Computed values

PET-MAD-S 1.6 (machine-learned potential) run on Al3NPAs (Imm2), under an applied pressure of 10 GPa finished: volume = 15.8 Å³/atom
LC-ωPBE run on BeZnSi2SbP3 (P1) finished: energy of mixing from BeZnSi2P4 and BeZnSi2Sb4 in the I-4 structure = 51.81 meV/atom
GW (G₀W₀@HSE06) run on SrBi2HfO6 (R3), under an applied pressure of 4 GPa finished: computed smallest direct gap = 4.480 eV
DFT-LDA run on BaSr5O6 (P-62m) finished: volume = 16.6 Å³/atom
r2SCAN meta-GGA run on CdSiN2 (I-42d), under an applied pressure of 4 GPa finished: change in volume = -1.970 %
GGA-PBEsol run on Sc3In2GaN6 (P3m1), +3.38% shear strain between [1-100] and [0001] finished: energy relative to the unstrained cell = 2.500 meV/atom, shear stress = 1.676 GPa
SevenNet-0 (machine-learned potential) run on IrSn2 (Fm-3m) finished: volume = 22.2 Å³/atom; vs experimental value: volume = 21.22 Å³/atom (diffraction)
GGA-PBEsol run on Ca4As2ClI (R-3m) finished: bulk modulus = 35 GPa
HSE06+D3(BJ) run on Ta2AgF12 (P-1) finished: computed band gap = 0.00 eV
vdW-DF-C09 run on Mg4Cu3In (P4/mmm) finished: volume = 16.7 Å³/atom
r2SCAN meta-GGA run on ScZnAlO4 (R3m), -3.6% uniaxial strain parallel to [0001] finished: energy relative to the unstrained cell = 10.43 meV/atom, uniaxial stress, positive in tension = -8.356 GPa
GGA-PBEsol run on In2SnS5 (P1) finished: hole mass (harmonic mean over directions) = 0.623 m_e, shear modulus (Hill average) = 10.15 GPa, Young's modulus (Hill average) = 24.99 GPa, Poisson's ratio (Hill average) = 0.231, longitudinal speed of sound in a polycrystal = 2.817 km/s
r2SCAN meta-GGA run on AlBAs2 (P-4m2), (001) biaxial strain, ε = +1% finished: lowest optical phonon at the zone centre (negative if imaginary) = 133.2 cm⁻¹, mean lattice thermal conductivity at 300 K = 78.97 W/(m K), lattice thermal conductivity across the c axis at 300 K = 83.07 W/(m K), lattice thermal conductivity along the c axis at 300 K = 70.76 W/(m K), mean lattice thermal conductivity at 300 K with a single isotope of each element = 80.12 W/(m K)
r2SCAN meta-GGA run on In2YSi2 (I4/mmm) finished: resistivity times mean free path, ρλ (along c) = 5.880 10⁻¹⁶ Ω m²
GGA-PBEsol run on HgZn2SeTe2 (Imm2), +0.5% uniaxial strain along [010] finished: computed smallest direct gap = 0.185 eV
vdW-DF2 run on Sc6AlGaSi4 (C2/m), (001) biaxial strain, ε = -0.8% finished: volume = 19.3 Å³/atom